Computed values

Calculations on cubic ordered AlSb0.25As0.75 in P-43m, No. 215 with DFT-LDA (remark: doubtful) yield a static dielectric constant κ of 12.4.
Calculations on CdMgSSe in R3m with MS2 yield a calculated energy gap of 2.13 eV.
With DFT (PBEsol), we obtain for hexagonal tantalum germanide TaGe in P6_3/mmc, No. 194 a calculated energy gap of 0.00 eV.
Calculations on Li3Si in Pm-3m with AM05 yield an electronic DOS in a window of about ±0.2 eV centered on the Fermi energy of 0.517 states/eV per atom and a mean Fermi speed of 6.518 10⁵ m/s.
With DFT (PBEsol), we obtain for T2-MgAl2C2 (+1% uniaxial strain along [11-20]) a volume of 11.4 Å³ per atom. In experiments on unstrained MgAl2C2 (P-3m1), the volume is 11.49 Å³/atom (298 K, diffraction).
Calculations on Ir with DFT (PBEsol) yield an electronic DOS in a window of about ±0.2 eV centered on the Fermi energy of 0.895 states/eV per atom, a mean Fermi speed of 8.023 10⁵ m/s, a direction-averaged ωp of 10.70 eV and a ρ × λ (directional average) of 3.707 10⁻¹⁶ Ω m². In the lab, Ir (Fm-3m) shows a product of resistivity and mean free path of 3.8 10⁻¹⁶ Ω m² (film, 295 K, by Fuchs' model, Fuchs-Sondheimer fit of resistivity against thickness).
Calculations on theta-Al2Cu in I4/mcm with PET-OMAD-S (machine-learned potential) yield a Hill shear modulus of 35.32 GPa, a polycrystalline Young's modulus (Hill) of 94.92 GPa, a second-order elastic constant C11 of 150.8 GPa, a second-order elastic constant C12 of 76.48 GPa, a second-order elastic constant C13 of 75.61 GPa and a second-order elastic constant C33 of 154.9 GPa. When Al2Cu (I4/mcm) is measured, the shear modulus is 41.4 GPa (4.2 K, ultrasonic pulse-echo) and the Young's modulus is 103 GPa.
Calculations on tetragonal Cs2SnBr4Cl2 in I4/mmm, No. 139 with r2SCAN meta-GGA yield a ρ_calc of 4.061 g/cc, an avg. NN distance rNN of 2.838 angstrom, a unit-cell parameter a of 7.629 angstrom, a lattice parameter c of 10.89 angstrom, an average distance from Cl to the nearest atom of 2.470 angstrom and an average distance from Br to the nearest atom of 2.621 angstrom.
With DFT (PBEsol), we obtain for tetragonal intermetallic TiTaCu2 in P4/mmm, No. 123 a second-order elastic constant C12 of 171.1 GPa, a second-order elastic constant C13 of 162.8 GPa, a second-order elastic constant C33 of 191.4 GPa, a second-order elastic constant C44 of 69.76 GPa, a largest atomic spin magnetic moment of 0.227 Bohr magnetons and a direction-averaged ωp of 3.898 eV.
Calculations on rock salt HfC (at 8 GPa) with DFT (PBEsol) (remark: without LO-TO splitting) yield a highest optical phonon frequency at Γ of 478 1/cm.
With DFT (PBEsol), we obtain for trigonal Mg3Bi2 a volume of 27.5 Å³ per atom.
With PBE0, we obtain for the calcium oxide CaO a calculated direct band gap of 6.915 eV. Experiment gives it a smallest direct gap of 7.08 eV (assigned to Γ though others put the least direct gap at X, at an unstated temperature).